Computed values

HSE06+D3(BJ) predicts that C2H6N10S2 (P-1) (at a pressure of 4.5 GPa) (remark: doubtful: the cell isn't fully relaxed) has a calculated minimum direct band gap of 3.081 eV.
HSE06 hybrid DFT predicts that GaSe (F-43m) has a calculated energy band gap of 0.00 eV. In experiments on GaSe (P-6m2), the band gap is 1.99 eV (band-edge photoluminescence peak).
DFT (PBEsol) predicts that AlGaMn2 (P4/mmm) has a min. optical phonon freq. at Γ (imag. as negative) of 193.0 cm-1.
DFT (PBEsol) predicts that Mg3ZnPb2S4Se2 (P1) (+1.5% biaxial strain in the (001) plane, other dimensions held) has a calculated minimum direct band gap of 2.015 eV.